DFT results

Calculations on CdZn₂HgSTe₃ [Amm2] with HISS yield a computed band gap of 1.27 eV.
Calculations on rucklidgeite (PbBi₂Te₄) [R3̄m] with HSE yield a computed band gap of 1.00 eV. When it is measured, the band gap is 0.23 eV (an indirect gap, at 17 K, by angle-resolved photoemission, on a single crystal).
Calculations on CsCaCl₃ [P4/mbm] with MS1 yield a computed band gap of 6.33 eV.
With r2SCAN+rVV10, we obtain for Fe₃N [P6₃22] a computed band gap of 0.00 eV.
Calculations on CSi₄ [R3̄m] with LDA yield a computed band gap of 0.00 eV. As measured, Si0.8C0.2 (alloy, amorphous) has a band gap of 2.0 eV (film, plasma-deposited from SiH4 and C2H4).
With HSE06+D3(BJ), we obtain for 1T-NbTe2 [P-3m1] a computed band gap of 0.00 eV. When NbTe2 (phase not stated) is measured, the band gap is 0 eV (metallic, no gap).
Calculations on BaMg3S4 [P63/mmc] with HSE yield a computed band gap of 2.81 eV.
With HSE12s, we obtain for SiGeTe₂I₂ [P1̄] a computed band gap of 1.22 eV.
Calculations on ScAlN₂ [P4̄m2] (+1% biaxial strain in the (001) plane) with GW (G₀W₀@HSE06) yield a computed band gap of 3.68 eV.
Calculations on Ba₂La₂NaAgS₆ [Amm2] with PBE0 yield a computed band gap of 3.54 eV.
With BEEF-vdW, we obtain for Cs₂BaCd₂Se₄ [C2/m] (+1.2% uniaxial strain along [100]) a computed band gap of 1.38 eV.
Calculations on Hg₂SeTe [I4̄2d] with WC yield a computed band gap of 0.00 eV.
With HSE12s+SOC, we obtain for In₃AlO₆ [R3] a computed band gap of 3.94 eV.
With LDA (VWN), we obtain for Ba₂Ga₃Si [P6̄m2] a computed band gap of 0.00 eV.
Calculations on LaMo₂Ge₂C [P4/mmm] with GGA-PBEsol yield a computed band gap of 0.00 eV.
With LAK, we obtain for CuAlSnSe₄ [I4̄] (-1% biaxial strain in the (001) plane) a computed band gap of 1.14 eV. Measurements on unstrained CuAlSnSe4 (tetragonal) find a band gap of 1.9 eV.
Calculations on B2 NiMn [Pm3̄m] (-0.8% uniaxial strain along [110]) with HSE yield a computed band gap of 0.00 eV. Measurements on unstrained NiMn (L1_0, P4/mmm) find a band gap of 0 eV (a metal, no gap).
With HSE, we obtain for Cs₂SrZn₂S₄ [C2/m] a computed band gap of 3.43 eV.
Calculations on SrNiSeO₆ [P312] (at 4 GPa) with LDA yield a computed band gap of 1.21 eV.
Calculations on Cs₄Au₂PSb [Amm2] with HSE yield a computed band gap of 1.58 eV.
With DD-r2SCANH, we obtain for ullmannite-type IrBiS a computed band gap of 1.24 eV.
With HSE06+D3(BJ), we obtain for ZrPtSe₂Te₂ [P3m1] (+1.5% uniaxial strain along [11-20]) a computed band gap of 0.00 eV.
Calculations on GaAl3N2Bi2 [Cmm2] (on the lattice of GaAl3N2Sb2) with GGA-PBEsol yield a computed band gap of 0.00 eV.
With LDA, we obtain for TiMo₂SiC₄ [P3m1] a computed band gap of 0.00 eV.
With SOGGA11, we obtain for Cs₃KAu₂P₂ [Pm] a computed band gap of 1.01 eV.
With r2SCANh, we obtain for PbCl2-type BaF₂ a computed band gap of 8.77 eV. When BaF2 (Fm-3m) is measured, the band gap is 10.6 eV.
With evGW0@r2SCAN, we obtain for MgZnSe₂ [R3m] (-3.6% biaxial strain in the (0001) plane, other dimensions held) a computed band gap of 3.61 eV.
With HSE, we obtain for MnCr₂Te₄ [P1̄] (remark: doubtful) a computed band gap of 0.54 eV.
With HSE, we obtain for SnGeSi [P1̄] a computed band gap of 0.50 eV.
Calculations on Ba2OsBiO6 [R-3] (-1.5% uniaxial strain along [1-100]) with rev-vdW-DF2 (remark: not the ground state; doubtful: the cells may differ in a second way, such as a distortion that only some of them made, so their differences needn't come from the stated change) yield a computed band gap of 0.21 eV.
Calculations on WRh₄ [I4/m] with rMS-RPBEl yield a computed band gap of 0.00 eV.
Calculations on TaRu [P4/nmm] with HSE yield a computed band gap of 0.00 eV.